Ti2AuN MAX phase / r²SCAN+rVV10, from the optical spectrum / ħω_p (Drude): 2.99 eV
hexagonal ScTiN2 (P63/mmc, hexagonal) / DFT (r2SCAN) / heat of formation: -1.97 eV per atom
tetragonal La2SnSbTe2 (P-4m2, tetragonal) / DFT (r2SCAN) / heat of formation: -1.37 eV per atom
Li5TiN3 (I-4m2) / DFT (r2SCAN) / density: 2.33 g/cc / E_coh: 3.81 eV per atom; vs experimental value: Li5TiN3 (cubic, Ia-3): density 2.3 g/cm³
TiO (Pm-3m) / DFT (r2SCAN) / heat of formation: -2.66 eV per atom; vs experimental value: TiO (phase not stated): formation enthalpy -519.7 kJ/mol (298 K)
trigonal BaInGeH (P3m1, trigonal) / r²SCAN+rVV10 with independent particles and HSE06's gap / ε∞ (IPA): 14.09 / spread in the absorption edge across light polarizations: 0.61 eV / photovoltaic efficiency limit for an absorber thickness of 30 nm: 14.1 % / abs. coeff. (589 nm): 27.86 per μm
rhombohedral NaMo6S8 (R-3, rhombohedral) / DFT (r2SCAN) / heat of formation: -0.89 eV per atom
rhombohedral Mg2OsH6 (R-3, rhombohedral), gap: HSE06, wavelength: 532, thickness: 500 / HSE06 (with PBE's spin-orbit coupling added) / calculated offset of the smallest direct gap above the band gap in the presence of spin-orbit interaction: 0.01 eV
monoclinic KNaBi2S4 (C2/m, monoclinic) / DFT (r2SCAN) / calculated band gap: 1.79 eV
tetragonal indium(I) bromide (InBr) (I41/amd, tetragonal) / HSE06+D3 / calculated band gap: 1.29 eV; vs experimental value: InBr (Cmcm): band gap 2.13 eV (an indirect exciton gap, at 2 K, by wavelength-modulated absorption, on a single crystal)
SrGeSb (Cmcm) / DFT (r2SCAN) / mean atomic volume: 29.3 Å^3/atom
orthorhombic Ag2Te3 (P21212, orthorhombic) / r²SCAN, of the electrons alone, at long wavelengths / optical anisotropy Δn: 0.344 / refractive index (RI): 4.120